Simulation summary

Q: What does r2SCAN+rVV10 give for AgDyTe2 (P-42_1m, No. 113)?
A: The G is 24 GPa and the tensile modulus is 61 GPa.

Task: estimate the r2SCAN+D4 result for Ga2Se3 (P21/m).
Answer: bulk modulus K 20 GPa
In the lab, Ga2Se3 (Cc) shows a bulk modulus of 51 GPa (powder, high-pressure X-ray diffraction).

Q: What does r²SCAN give for CaMgO4Si olivine?
A: The αV/3 at 300 K (r2SCAN, full QHA) is 9.5 ×10⁻⁶ K⁻¹ and the proportion of the positive part of the thermal expansion coefficient α at 300 K cancelled by phonons with Grüneisen parameter γ < 0, from the r2SCAN functional is 0.00 %.
Experiment gives it a linear thermal expansion coefficient of 12.8 10⁻⁶/K (monticellite, 273 to 1473 K).

Q: What does r2SCAN+rVV10 give for chalcopyrite CdSiAs2 (I-42d)?
A: The formation energy of the most stable exchange antisite pair is 1.84 eV.

Task: estimate the derived from HSE06, and from the study of self-trapping (r2SCAN+rVV10, with the carrier's self-interaction removed), with any spin-orbit correction result for V2Te2O9 (Fdd2).
Answer: calculated separation of the self-trapped hole level from the CBM (any SOC correction included in the gap) 2.53 eV

Q: What does HSE06, as a correction to r2SCAN+rVV10 give for O6Si2Sn (110) (C2/c, No. 15) (remark: about 1.2 eV more on a face of like energy)?
A: The HSE06-calculated ionization energy (IE) is 8.57 eV and the EA (HSE06, most stable surface) is 3.27 eV.

Q: What does r2SCAN+rVV10 give for AgAlCd2S2Se2 (Cm, No. 8)?
A: The bulk modulus K is 53 GPa.

Q: What does r2SCAN+rVV10 give for Co3O4 (Fd-3m, No. 227)?
A: The magnetic moment is 0.00 Bohr magnetons per atom.

Task: estimate the r²SCAN result for Ba5Pd2 (C2/c).
Answer: cell volume per atom 43.0 Å3/atom

Task: estimate the DD-RSH-CAM result for B2C2Ca (I4/mcm, No. 140).
Answer: calculated electronic band gap from the dielectric-dependent range-separated hybrid DD-RSH-CAM 0.96 eV

Q: What does HSE06 with spin-orbit coupling where it matters, over all directions give for ordered Ba1.5Sr0.5SnO3 (P-3m1, No. 164)?
A: The me* is 0.62 m_0.

Q: What does r²SCAN give for AsBeKO4 (I-4, No. 82)?
A: The magnetic moment is 0.00 Bohr magnetons per atom.

Q: What does r²SCAN give for Al4CoGe2U2 (001) (I4/mmm, No. 139)?
A: The work function is 2.53 eV.

Task: estimate the r²SCAN result for B12Pa (Fm-3m, No. 225).
Answer: magnetic moment 0.00 Bohr magnetons per atom

Task: estimate the r²SCAN result for La4O19Re6 (I23, No. 197).
Answer: magnetic moment 0.00 Bohr magnetons per atom

Q: What does an optimally tuned hybrid with spin-orbit coupling give for BiNb4O48P8S4Sc3 (P1, No. 1)?
A: The calculated bandgap is 5.53 eV.

Q: What does r2SCAN+rVV10 give for the (112) surface of In5Bi2Te (I4/mcm)?
A: The surface energy per unit area is 0.45 J m⁻².

Task: estimate the r2SCAN+rVV10 result for Sb3Sc4 (I-43d, No. 220).
Answer: mass per unit volume 5.53 g/cc, decomposition energy (negative if stable) 13 meV per atom, crystal binding energy relative to isolated atoms 4.64 eV/atom and D(EF) 0.38 per eV per atom

Task: estimate the r²SCAN result for Rh2Pt3 (I4/mmm).
Answer: cell volume per atom 14.7 Å3/atom

Task: estimate the r2SCAN+rVV10, at 300 K with vibrations result for GeZr2 (I4/mcm, No. 140).
Answer: r2SCAN volume at 300 K including vibrational effects 20.01 Å3/atom

Task: estimate the r²SCAN result for K2O5Te2 (P2_1/c, No. 14).
Answer: formation energy from the elements -1.51 eV/atom

Q: What does r2SCAN0 give for F48Ge7RhSn8 (Fmmm, No. 69)?
A: The formation energy from the elements is -2.52 eV/atom.

Q: What does DD-RSH-CAM with spin-orbit coupling give for CF3I (Cmce, No. 64)?
A: The offset of the lowest direct gap above the band gap calculated with DD-RSH-CAM is 0.15 eV.

Task: estimate the PBEsol result for Sc5Cu2Sb (I4/mcm).
Answer: formation energy from the elements -0.45 eV/atom

Q: What does PBEsol give for Al2La3Sn2 (Immm, No. 71)?
A: The cell volume per atom is 28.1 Å3/atom.

Task: estimate the LDA result for chalcopyrite CuGaTe2 (I-42d) (compare: mixture).
Answer: volume in the local-density approximation 25.91 Å3/atom and E_form calculated within the LDA -0.227 eV/atom
As measured, CuGaTe2 (I-42d) has a formation enthalpy of -168.2 kJ/mol.

Q: What does r²SCAN give for Ga3Hf3Sb3Ti7 (P-62m, No. 189)?
A: The magnetic moment is 0.00 Bohr magnetons per atom.

Q: What does PBEsol give for P2SSc3 (Immm, No. 71)?
A: The mass per unit volume is 3.57 g/cc, the decomposition energy (negative if stable) is -8 meV per atom and the D(EF) is 0.26 per eV per atom.

Task: estimate the HSE06 result for Li4OCl2 (I4/mmm).
Answer: calculated bandgap 6.67 eV

Task: estimate the r²SCAN result for AgMg4Sr (Pmma, No. 51).
Answer: calculated bandgap 0.00 eV

Task: estimate the r2SCAN+rVV10 result for B6Ba2O12Pb (R-3c, No. 167).
Answer: cell volume per atom 13.0 Å3/atom

Q: What does r²SCAN give for a neutral oxygen-site vacancy in quadruple perovskite CaO12Pd3V4 (oxygen chemical potential at its upper limit)?
A: The formation enthalpy is 2.88 eV.